With r2SCAN+rVV10, we obtain for CsCuF4 [#140] a mean atomic volume of 18.6 Å3/atom. With r2SCAN, we obtain for ZrWCo4Ga2 [#141] a mean atomic volume of 13.2 Å3/atom. Calculations on Cs3Hg2Cl7 [#38] with HSE06 yield a mean atomic volume of 33.4 Å3/atom. When YInO3 (P63cm) is measured, the volume is 13.86 Å³/atom (diffraction). Calculations on yttrium indate [#194] with PBE yield a mean atomic volume of 14.5 Å3/atom. In the lab, PdF3 (R-3c) shows a volume of 12.78 Å³/atom (diffraction). Calculations on palladium(II,IV) fluoride [#102] with r2SCAN yield a mean atomic volume of 13.6 Å3/atom. Calculations on KZr3Te6 [R-3] with r2SCAN+rVV10 yield a mean atomic volume of 36.3 Å3/atom. When Sb2O3 (Fd-3m) is measured, the volume is 17.17 Å³/atom (diffraction). Calculations on diantimony trioxide [#137] with r2SCAN yield a mean atomic volume of 16.7 Å3/atom. Calculations on CeCoGe2 [#63] with r2SCAN yield a mean atomic volume of 18.5 Å3/atom.